Calculated properties

When Hg2Cd4Se5Te (P3m1) is calculated with SevenNet-l3i5 (machine-learned potential), the compression modulus is 41 GPa.
We ran DFT (PBEsol) on Cr4MoCAs4 (P3m1, No. 156) (in the W4MoCAs4 lattice) and found that its average nearest-neighbor distance ⟨dNN⟩ is 2.401 angstrom and its average first-shell bond length around the Cr site is 2.500 angstrom.
When CuPt-ordered In0.5Al0.5P is calculated with revTPSS, the V/N is 23.1 A^3/atom.
We ran GW (G0W0@PBEsol) on vacancy-ordered double perovskite Cs2TeCl6 (Fm-3m, No. 225) and found that its computed bandgap energy is 4.18 eV. Measurements on it find an optical gap of 2.51 eV (powder, optical absorption edge).
When InGa5P6 (P3m1, No. 156) is calculated with PET-OMAD-S (machine-learned potential), the formation energy is -0.35 eV per atom.
We ran DFT (PBE) on HfTaAlC (P-6m2) and found that its computed bandgap energy is 0.00 eV.
When WO3 (P4/nmm, No. 129) (ε_biax = +1.5% in the (001) plane, all other strains zero) is calculated with DFT (PBEsol) (remark: without LO-TO splitting), the maximum zone-center phonon frequency (no LO-TO splitting) is 970 cm-1.
We ran r2SCAN meta-GGA on Ga2NP (P3m1, No. 156) and found that its near-Fermi-level density of states (DOS, window half-width ≈ 0.2 eV) is 0.058 states/eV per atom.
When a freestanding sheet of BiSbTe3 is calculated with DFT (PBEsol), the E_vac − E_CBM is 4.38 eV.
We ran MACE-MPA-0 (machine-learned potential) on AlGa2N3 (P3m1) and found that its G_VRH is 100.5 GPa, its Young's modulus E in the Hill approximation is 249.8 GPa, its stiffness matrix element C11 is 329.1 GPa, its stiffness matrix element C12 is 93.37 GPa, its stiffness matrix element C13 is 60.48 GPa and its stiffness matrix element C33 is 369.3 GPa.
When LaCoO2Te (Pmm2, No. 25) is calculated with r2SCAN meta-GGA (remark: doubtful: the average over energy may be far from the value at the Fermi level itself, and can even change the other way), the near-Fermi-level density of states (DOS, window half-width ≈ 0.2 eV) is 0.232 states/eV per atom.
When Ge8Si7C (Cm, No. 8) is calculated with DFT-LDA, the near-Fermi-level density of states (DOS, window half-width ≈ 0.4 eV) is 0.079 states/eV per atom.
When ordered W0.5Mo0.5S1.75Se0.25 (Cm, No. 8) (ε_biax = +2.4% in the (100) plane, all other strains zero) is calculated with PBE+D3(BJ), the effective mass of electrons is 0.68 mₑ.
When HfNbSn2O8 (P-4m2) is calculated with DFT (PBE), the formation energy is -2.24 eV per atom.
We ran CHGNet 0.3.0 (machine-learned potential) on Fe5Co4Pd (P4/mmm, No. 123) ((001) biaxial strain, ε = +2%) and found that its elastic strain energy is 1.218 meV atom⁻¹ and its average in-plane stress (tensile positive) is 0.820 GPa.
We ran rigid-ion Morse (force field) on GeTi3O8 (R3m, No. 160) ((0001) biaxial strain, ε = +2.4%) and found that its elastic strain energy is 12.76 meV atom⁻¹ and its average in-plane stress (tensile positive) is 3.728 GPa.
We ran HSE06@PBE on ordered Hf0.5Zr0.5S2 (P-3m1, No. 164) (-2.4% [1-100] uniaxial strain, lateral dimensions fixed) and found that its computed bandgap energy is 1.52 eV.
When AlBNSb (P-6m2, No. 187) is calculated with rVV10 (remark: doubtful: it relaxed to a cell whose proportions differ from the given one's by over 8%; without LO-TO splitting), the maximum zone-center phonon frequency (no LO-TO splitting) is 914 cm-1.
When Tl3AsO3 (R3m, No. 160) is calculated with r2SCAN meta-GGA, the directionally averaged hole effective mass (harmonic mean) is 1.028 mₑ.
When HfSi5N8 (Pm, No. 6) is calculated with MACE-MPA-0 (machine-learned potential), the G_VRH is 75.01 GPa, the Young's modulus E in the Hill approximation is 200.6 GPa, the ν (Hill average) is 0.337, the polycrystalline longitudinal sound velocity is 8.291 km s⁻¹, the transverse sound velocity vt of the polycrystalline aggregate is 4.110 km s⁻¹ and the elastic-constant Debye temperature TD is 608.2 K.
When Cr2O3F (Amm2, No. 38) is calculated with r2SCAN meta-GGA, the computed gap between occupied and unoccupied bands at the sampled k-points (may overestimate the band gap, reported as 0 below 0.1 eV) is 0.00 eV.
When CdCrTe2 (R3m, No. 160) is calculated with DFT (PBEsol), the near-Fermi-level density of states (DOS, window half-width ≈ 0.2 eV) is 0.497 states/eV per atom, the mean Fermi velocity ⟨vF⟩ is 3.578 10⁵ m/s, the spin polarization near the Fermi level is 100 % and the maximum spin magnetic moment on a single atom is 3.627 Bohr magnetons.
We ran DFT-LDA on a freestanding sheet of TiVS4 and found that its work function is 5.79 eV.
We ran WC on Sc2ZnSi (P4/mmm, No. 123) and found that its near-Fermi-level density of states (DOS, window half-width ≈ 0.2 eV) is 0.681 states/eV per atom and its mean Fermi velocity ⟨vF⟩ is 2.944 10⁵ m/s.